Calculated properties

Formula	Space group	Case	Functional	Remark	Volume [Å³ per atom]	experimental value
HfW₃Mo₂N₆	P3̄m1, trigonal	-	DFT (PBEsol)	-	10.1	-
SnCd3Se2Te2	Pm	-	DFT-LDA	doubtful	24.8	-
Cd₆ZnSTe₆	Cm, monoclinic	+1% (100) biaxial strain	PET-OMat-S+D3(BJ) (machine-learned potential)	-	32.5	-
stishovite (SiO₂)	-	uniaxially strained by -3% along [100]	DFT (PBEsol)	-	7.8	unstrained SiO2 (P42/mnm): volume = 7.77 Å³/atom (diffraction)
GePb₂C₃	P3m1, trigonal	-	rev-vdW-DF2	-	15.7	-
Sc₂Ag₅Al	R3̄m, rhombohedral	uniaxially strained by -1% along [112̄0]	DFT (PBE)	-	18.4	-
zeta′-Au₅Sn	-	-	PET-OMat-S (machine-learned potential)	-	18.9	volume = 17.88 Å³/atom (diffraction)
CrFeCo₃Cu₃	P4̄m2, tetragonal	-	DFT (PBEsol)	-	10.8	-